According to r2SCAN, K_Ba in BaPdAlSi2 (barium palladium aluminum silicide) in No. 119 (1 in 5) has an a-axis length of 4.307 Å, a lattice parameter c of 10.75 Å, an average nearest-neighbor distance at the 16-coordinate dopant site of 3.361 Å and a ΔV_atom/V_atom of -0.955 %.
According to r2SCAN, Zr_Ti in K2TiSnO6 (potassium titanium tin oxide) in No. 99 (1 in 4) has an a-axis length of 3.765 Å, a lattice parameter c of 11.34 Å, an avg. dopant–NN distance of 1.862 Å and a ΔV_atom/V_atom of 1.792 %.
At the r2SCAN level, a sheet of Ge2Si3C5 shows an a-axis length of 2.902 Å, a b-axis lattice constant of 2.966 Å and a separation of the outermost nuclei along the surface normal of 10.65 Å.
At the r2SCAN level, Si substituting for As in Y5As3 in P-31m (1 in 18) shows an a-axis length of 8.500 Å, a lattice parameter c of 6.141 Å, an average nearest-neighbor distance at the 11-coordinate dopant site of 3.156 Å and a ΔV_atom/V_atom of 0.196 %.
According to r2SCAN, BaAg2Te2 (barium silver telluride) in No. 62 has an a-axis length of 11.02 Å, a b-axis lattice constant of 4.633 Å and a lattice parameter c of 11.90 Å. Experimentally, it has a = 10.89, b = 4.608, c = 11.813 Å (on the paper's own axes).
According to PBEsol, Pd_Ni (next to 12 Ni) in Fe-Ni compound Fe3Ni13 in No. 187 (1 in 39) has an a-axis length of 4.942 Å, a lattice parameter c of 8.054 Å, an average nearest-neighbor distance at the 12-coordinate dopant site of 2.520 Å and a ΔV_atom/V_atom of 0.940 %.
According to r2SCAN, Zn_In in InAsS4 in No. 82 (1 in 5) has an a-axis length of 5.727 Å, a lattice parameter c of 9.385 Å, an average nearest-neighbor distance at the 4-coordinate dopant site of 2.343 Å and a ΔV_atom/V_atom of -2.511 %.
At the r2SCAN+rVV10 level, Cu_Hf in 1T-hafnium disulfide (1 in 9) shows an a-axis length of 3.614 Å, a lattice parameter c of 5.781 Å, an average nearest-neighbor distance at the 6-coordinate dopant site of 2.452 Å and a ΔV_atom/V_atom of -2.580 %.
At the PBEsol level, PuPt2Si2 in P4/nmm (remark: not the ground state) shows an a-axis length of 4.179 Å and a lattice parameter c of 9.782 Å.
According to HSE06, Sb_P in wurtzite-derived Zn2PN3 (12.5% Sb) has an a-axis length of 9.440 Å, a b-axis lattice constant of 5.493 Å, a lattice parameter c of 4.986 Å, an average nearest-neighbor distance at the 4-coordinate dopant site of 1.947 Å and a ΔV_atom/V_atom of 2.816 %.
According to r2SCAN, BaP3 (barium phosphide) in No. 12 has an a-axis length of 11.76 Å, a b-axis lattice constant of 7.704 Å and a lattice parameter c of 4.785 Å.
According to r2SCAN, Te_Cl in Ag2ClF2 in No. 70 (1 in 6) has an a-axis length of 7.887 Å, a b-axis lattice constant of 9.089 Å, a lattice parameter c of 9.501 Å, an average nearest-neighbor distance at the 2-coordinate dopant site of 2.646 Å and a ΔV_atom/V_atom of 1.222 %.
At the r2SCAN level, Nb_Ta in beta-lithium orthotantalate (1 in 4) shows an a-axis length of 8.476 Å, a b-axis lattice constant of 8.494 Å, a lattice parameter c of 9.279 Å, an average nearest-neighbor distance at the 6-coordinate dopant site of 2.011 Å and a ΔV_atom/V_atom of -0.061 %.
According to r2SCAN, Sb_Sn in Pb2SnSSe2 in No. 164 (1 in 4) has an a-axis length of 4.303 Å, a lattice parameter c of 10.39 Å, an average nearest-neighbor distance at the 6-coordinate dopant site of 2.947 Å and a ΔV_atom/V_atom of -0.259 %.
At the PBEsol level, Nb_Ir in Cr-Ir compound CrIr3 in No. 221 (8.33% Nb) shows an a-axis length of 3.797 Å, an average nearest-neighbor distance at the 12-coordinate dopant site of 2.712 Å and a ΔV_atom/V_atom of 1.608 %.
According to r2SCAN, Sc substituting for La in SrLaY2Co in P2/m (1 in 6) has an a-axis length of 5.279 Å, a b-axis lattice constant of 5.528 Å, a lattice parameter c of 5.532 Å, an average nearest-neighbor distance at the 2-coordinate dopant site of 2.587 Å and a ΔV_atom/V_atom of -1.988 %.
At the r2SCAN level, Pb substituting for Cd in cubic CsCdCl3 in Pm-3m (1 in 8) shows an a-axis length of 5.311 Å, an average nearest-neighbor distance at the 6-coordinate dopant site of 2.787 Å and a ΔV_atom/V_atom of 3.080 %.
According to r2SCAN+D3(BJ), β-gallium selenide has an a-axis length of 3.755 Å and a lattice parameter c of 16.12 Å. In the lab, it shows a = 3.755, c = 15.94 Å (hexagonal).
At the HSE06 level, O_S (2-fold site) in sodium metathioborate in No. 167 (1 in 24) shows an a-axis length of 15.16 Å, a lattice parameter c of 7.564 Å, an average nearest-neighbor distance at the 2-coordinate dopant site of 1.371 Å and a ΔV_atom/V_atom of -0.911 %.
At the r2SCAN level, B_Be in Be3ZnTe4 (beryllium zinc telluride) in No. 215 (8.33% B) shows an a-axis length of 5.768 Å, an average nearest-neighbor distance at the 4-coordinate dopant site of 2.431 Å and a ΔV_atom/V_atom of -0.404 %.
At the PBEsol level, B2 ruthenium aluminide in No. 221 shows an a-axis length of 2.976 Å. Measurements on it find a = 2.992 Å (quoted from Fleischer et al.).
According to PBEsol, LaMn3Rh3P4 (lanthanum manganese rhodium phosphide) in No. 187 has an a-axis length of 6.814 Å, a lattice parameter c of 3.633 Å, a crystallographic density Dx of 8.371 g/cm^3, a nearest-neighbor distance averaged over all atoms of 2.429 Å and an average distance d_avg from La to the 12 nearest atoms of 2.986 Å.
According to r2SCAN, N_S (next to 3 Cd) in PbCd3S4 (lead cadmium sulfide) in No. 8 (1 in 16) has an a-axis length of 14.90 Å, a b-axis lattice constant of 4.225 Å, a lattice parameter c of 6.916 Å, an average nearest-neighbor distance at the 3-coordinate dopant site of 2.225 Å and a ΔV_atom/V_atom of -1.918 %.
At the PBEsol level, NiSnSb (nickel tin antimonide) in No. 166 shows an a-axis length of 4.475 Å and a lattice parameter c of 21.19 Å.
At the r2SCAN level, Sb_Te (site 2 of 3) in Mg3Cd2ZnTe6 (magnesium cadmium zinc telluride) in No. 115 (1 in 24) shows an a-axis length of 4.541 Å, a lattice parameter c of 19.45 Å, an average nearest-neighbor distance at the 4-coordinate dopant site of 2.807 Å and a ΔV_atom/V_atom of 0.047 %.
At the r2SCAN level, the Ti-Ta-Fe-Co compound TiTaFeCo in No. 216 shows an a-axis length of 6.048 Å, a crystallographic density Dx of 10.32 g/cm^3, a nearest-neighbor distance averaged over all atoms of 2.619 Å and a shortest interatomic distance of 2.619 Å.
At the r2SCAN level, Ti5C4O in No. 71 shows an a-axis length of 3.056 Å, a b-axis lattice constant of 4.304 Å, a lattice parameter c of 15.30 Å, a crystallographic density Dx of 5.007 g/cm^3, a nearest-neighbor distance averaged over all atoms of 2.114 Å and a shortest interatomic distance of 2.065 Å.
According to r2SCAN, P substituting for Si in a sheet of InSiTe3 (1 in 6) has an a-axis length of 7.144 Å, a separation of the outermost nuclei along the surface normal of 3.835 Å, an average nearest-neighbor distance at the 4-coordinate dopant site of 2.461 Å and a relative variation of the area per atom of 0.721 %.
According to r2SCAN, Hg_Zn (site 1 of 2) in MgCd4Zn2Te7 (magnesium cadmium zinc telluride) in No. 44 (1 in 4) has an a-axis length of 4.552 Å, a b-axis lattice constant of 4.556 Å, a lattice parameter c of 45.30 Å, an average nearest-neighbor distance at the 4-coordinate dopant site of 2.849 Å and a ΔV_atom/V_atom of 1.523 %.
According to r2SCAN, the Ta-Mo compound Ta2Mo in No. 12 has an a-axis length of 9.842 Å, a b-axis lattice constant of 4.530 Å and a lattice parameter c of 5.612 Å.
At the HSE06 level, P_As in Cs2SrCdAs2 (cesium strontium cadmium arsenide) in No. 115 (1 in 16) shows an a-axis length of 5.015 Å, a lattice parameter c of 8.597 Å, an average nearest-neighbor distance at the 4-coordinate dopant site of 2.917 Å and a ΔV_atom/V_atom of -0.383 %.
At the r2SCAN level, Ru_Ir in LaIrO4 (lanthanum iridium oxide) in No. 14 (1 in 4) shows an a-axis length of 7.600 Å, a b-axis lattice constant of 5.588 Å, a lattice parameter c of 7.676 Å, an average nearest-neighbor distance at the 6-coordinate dopant site of 1.956 Å and a ΔV_atom/V_atom of 0.525 %.